Computed values

formula & space group & system & functional & remark & result & experimental value \\
\hline
Ti2NbMo3 & C2, #5 & - & LDA & - & electronic DOS in a window of about ±0.4 eV centered on the Fermi energy 0.955 states/eV per atom & - \\
Ru3PtGeSi3 & P4mm, #99 & - & PBEsol & - & electronic DOS in a window of about ±0.2 eV centered on the Fermi energy 0.407 states/eV per atom; Voigt–Reuss–Hill shear modulus 86.26 GPa; polycrystalline Young's modulus (Hill) 231.8 GPa; c11 375.7 GPa; c12 165.6 GPa; c13 199.6 GPa & - \\
zircon-type ScVO4 & I41/amd & - & LDA+U & - & calculated widest gap in the density of states around EF 2.903 eV; calculated energy gap between occupied and unoccupied states 2.903 eV & optical gap 3.49 eV (77 K, lowest band of the luminescence excitation spectrum) \\
Sn2ZnO3 & Pmn2_1, #31 & two-dimensional crystal, 1 layer thick & r2SCAN+D3(BJ) & - & average distance from each atom to its closest neighbor 1.999 Å; thickness between the outermost atoms 4.404 Å; a 3.377 Å; lattice constant b 9.748 Å & - \\
ScRu2Ga2 & P4/mbm, #127 & neutral missing Sc atom, 30-atom supercell, referenced to the pure elements & PBEsol & doubtful: the cell's symmetry or starting geometry may have kept it from a lower structure & defect formation energy 0.72 eV & - \\
Pt2PdZn4 & I4/mmm, #139 & neutral Zn-on-Pt antisite, cell size N_atoms = 28 & HSE12 & - & electronic DOS in a window of about ±0.4 eV centered on the Fermi energy 0.215 states/eV per atom & - \\
SrIrNiZn & R3m & neutral Sr vacancy, 32-atom cell, from the pure elements & HSE06 & doubtful: it includes the strain energy of another functional's geometry & defect formation energy 2.45 eV & - \\
LaIr2PdAl4 & R-3m, #166 & - & r2SCAN+SOC & - & calculated VBM–CBM gap 0.00 eV & - \\
ZrTaNi4 & F-43m & - & BEEF-vdW & - & formation energy from the elements -0.28 eV/atom & - \\
Hf6Re2WPt3 & Cmmm, #65 & - & PET-OMat-S (machine-learned potential) & - & incompressibility 183 GPa & - \\
Ta3ReS6Se2 & Cm, #8 & - & rVV10 & - & electronic DOS in a window of about ±0.4 eV centered on the Fermi energy 0.374 states/eV per atom & - \\
Ba3Ga2Si2 & C2/m, #12 & In-for-Si substitution, 1/10 substitution & PBEsol & doubtful: it relaxed to a cell whose proportions differ from the given one's by over 8% & electronic DOS in a window of about ±0.4 eV centered on the Fermi energy 0.552 states/eV per atom & - \\
Ta4NbMo2 & Cmmm, #65 & - & HSE06 & - & aggregate compressional wave velocity VP 4.565 km/s; vt (polycrystal) 1.901 km/s; θD from elastic constants 245.7 K & - \\
Al4P3As & Amm2, #38 & neutral missing P atom (site 3 of 4), 32-atom supercell, referenced to the pure elements & PBEsol+D3 & doubtful: it includes the strain energy of another functional's geometry & defect formation energy 4.18 eV & - \\
AgBSe2 & P1, #1 & Br-for-Se substitution (site 2 of 4), 1/16 substitution & r2SCAN & - & calculated widest gap in the density of states around EF 0.584 eV; calculated energy gap between occupied and unoccupied states 0.000 eV & - \\
NiCo2Ge2 & P-6m2 & (11-20) surface, 5.8 Å film & r2SCAN & not the ground state & electronic DOS in a window of about ±0.2 eV centered on the Fermi energy 0.701 states/eV per atom; electron spin polarization in an energy window around EF -30.49 %; maximum site-projected spin moment 1.515 Bohr magnetons & - \\
GaSF & Pnnm, #58 & two-dimensional crystal, 4-layer stack & HISS & - & calculated lowest direct band-gap energy E_dir 5.393 eV & - \\
Ir2Co3 & I4/mmm & (110) surface, 7.5 Å film & LDA & - & electronic DOS in a window of about ±0.2 eV centered on the Fermi energy 1.494 states/eV per atom; electron spin polarization in an energy window around EF -22.44 %; maximum site-projected spin moment 1.692 Bohr magnetons & - \\
(110)-oriented BaYAgSe3 surface & Cmcm, #63 & 4.0-Å-thick slab & LDA & - & calculated VBM–CBM gap 1.14 eV & - \\
HfTiPd4Al2 & P-6m2 & (11-20) surface, 8.4 Å film & HISS & - & WF 4.50 eV & - \\
elpasolite Rb2NaTiF6 & - & O-for-F substitution, 1/24 substitution & r2SCAN & doubtful: the cells may differ in a second way, such as a distortion that only some of them made, so their differences needn't come from the stated change & electronic DOS in a window of about ±0.4 eV centered on the Fermi energy 0.127 states/eV per atom & - \\
RbTaP2O8 & C2/m, #12 & S-for-O substitution (site 2 of 3), 1/24 substitution & DD-r2SCANH & - & calculated widest gap in the density of states around EF 5.568 eV; calculated energy gap between occupied and unoccupied states 5.568 eV & - \\
HfZr3Ta4Nb4 & Cm, #8 & - & PBEsol & - & electronic DOS in a window of about ±0.4 eV centered on the Fermi energy 1.330 states/eV per atom; enthalpy of mixing ΔH_mix from the P3m1 end members HfTaNb and ZrTaNb 0.076 meV/atom & - \\
Pd4In3Al & R3, #146 & neutral N interstitial, cell size N_atoms = 32 & r2SCAN & doubtful & electronic DOS in a window of about ±0.4 eV centered on the Fermi energy 0.251 states/eV per atom & - \\